Computed values

r2SCAN gives SrNi2Ge (space group R-3m) a net spin moment of 0.00 μB per atom.

r2SCAN gives HgAl2Se4 (space group Fd-3m) a high-frequency dielectric constant ε∞ (r2SCAN) of 8.67.

a calculation of effective masses (r2SCAN on HSE06's structure, without spin-orbit coupling) gives LiZn2GaO4 (space group Pmn2_1) a mh* along the lightest direction of 1.31 m_e, a maximum eigenvalue of the hole effective-mass tensor of 3.49 m_e, an energy separation to the next band at the valence band maximum of 0.06 eV, a smallest vertical gap to the next band up among states near the conduction band edge of 3.83 eV and a minimum splitting between the top two valence bands near the VBM of 0.00 eV.

r2SCANh predicts that Li2FeIO6 (space group R-3) has a cell volume per atom of 9.9 Å3/atom.

r2SCAN predicts that Zr3Ta2C5 (space group R-3m) has a calculated bandgap energy of 0.00 eV.

r2SCAN predicts that TiNbO3N (space group P-1) has a D_calc of 5.49 g/cm^3, an energy relative to the most stable decomposition products of 48 meV per atom and a cohesive energy (E_coh) of 6.68 eV per atom.

r2SCAN+rVV10 gives LuScH2Cl2 (space group R3m) a width of the energy window where the principal components of Re ε differ in sign of 0.00 eV, a chroma of 2, a lightness L* of 63, a CIE a* of 2, a b* component in CIE L*a*b* color space of -1 and a solar absorptivity of a planar surface of 70 %.

r2SCAN, for its lowest face predicts that CaTl2Pb (space group P4/mmm) has a surface energy of 0.45 J m-2 and a work function of 3.61 eV.

PBEsol, from the optical spectrum gives SrMg3Ga (space group P4/nmm) (wavelength: 300, thickness: 10) a Drude plasma frequency of 3.48 eV.

HSE06 gives NaAu(IO3)4 (space group P1) a calculated smallest direct band-gap energy Eg,dir of 3.63 eV. Measurements on it find a band gap of 2.6 eV.

r2SCAN predicts that ScPtZn (space group Pnma) has a cell volume per atom of 17.2 Å3/atom.

r2SCAN+rVV10 predicts that RbPbCl3 (space group Cmcm) has a cell volume per atom of 31.0 Å3/atom.

r2SCAN gives Lu6(BO3)4(CO3)2(C2O4) (space group C2/c) a D_calc of 5.35 g/cm^3, an energy relative to the most stable decomposition products of 49 meV per atom and a cohesive energy (E_coh) of 6.78 eV per atom.

r2SCAN predicts that AlAsS4 (space group I-4) has a maximum eigenvalue of the hole effective-mass tensor of 1.88 m_e, an energy separation to the next band at the valence band maximum of 0.59 eV, a smallest vertical gap to the next band up among states near the conduction band edge of 1.86 eV, a minimum splitting between the top two valence bands near the VBM of 0.24 eV and a limited conduction-band density-of-states mass md from r²SCAN of 0.66 m_e.

r2SCAN, for the best-conducting or the mean polarisation predicts that Sc2SnP (space group R-3m) (remark: above a zero of ε1 at 0.74 eV that is too damped to count) has a lowest plasmon resonance energy (max-conductivity or avg. polarization) of 15.89 eV.

time-dependent LDA gives Ba2BeCl6 (space group Fm-3m) a TDDFT principal electron energy-loss peak position of 24.5 eV.